Calculated properties

| Crystal | Space group | Method | Result | experiment |
|---|---|---|---|---|
| RbCeS₂ | R3̄m | r2SCAN+rVV10 and HSE06 | high-frequency relative permittivity 4.27; ε_ionic 6.47; optical index n 2.07; birefringence magnitude 0.216; normal-incidence reflectivity from ε∞ 0.121; electronic part of the polarisability (αel) 14.7 Å³ per formula unit | - |
| wurtzite ZnSe | P63mc | r2SCAN meta-GGA | high-frequency relative permittivity 6.29; ε_ionic 2.96; optical index n 2.51; birefringence magnitude 0.023; normal-incidence reflectivity from ε∞ 0.185; electronic part of the polarisability (αel) 6.94 Å³ per formula unit | ZnSe (F-43m): electronic permittivity 6.2, refractive index 2.43 (below the gap) |
| barium thiocyanate (Ba(SCN)₂) | C2/c | HSE06 hybrid DFT | high-frequency relative permittivity 3.07; optical index n 1.75; birefringence magnitude 0.285; normal-incidence reflectivity from ε∞ 0.075; electronic part of the polarisability (αel) 14.9 Å³ per formula unit | - |
| KNaEuTaO₅ | P4/nmm | HSE06 hybrid DFT | high-frequency relative permittivity 3.22; optical index n 1.79; birefringence magnitude 0.059; normal-incidence reflectivity from ε∞ 0.081; electronic part of the polarisability (αel) 13.5 Å³ per formula unit | - |
| vanadium monotelluride (VTe) | P4/nmm | r2SCAN+U+rVV10 and PBEsol+U | high-frequency relative permittivity 14.2; ε_ionic 0.41; optical index n 3.76; birefringence magnitude 1.923; normal-incidence reflectivity from ε∞ 0.336; electronic part of the polarisability (αel) 11.1 Å³ per formula unit | - |
| MnSc₂VO₆ | P1 | r2SCAN+U and HSE06 | high-frequency relative permittivity 4.90; ε_ionic 15.9; optical index n 2.21; birefringence magnitude 0.151; normal-incidence reflectivity from ε∞ 0.143; electronic part of the polarisability (αel) 15.0 Å³ per formula unit | - |
| Sn₃Se₂S₂ | C2/m | r2SCAN and r2SCAN+rVV10 | high-frequency relative permittivity 8.33; ε_ionic 8.25; optical index n 2.89; birefringence magnitude 0.231; normal-incidence reflectivity from ε∞ 0.236; electronic part of the polarisability (αel) 33.0 Å³ per formula unit | - |
| defect chalcopyrite cadmium selenogallate | I4̄ | r2SCAN and r2SCAN+rVV10 | high-frequency relative permittivity 6.62; ε_ionic 3.17; optical index n 2.57; birefringence magnitude 0.006; normal-incidence reflectivity from ε∞ 0.194; electronic part of the polarisability (αel) 27.8 Å³ per formula unit | electronic permittivity 6.2 (along c) |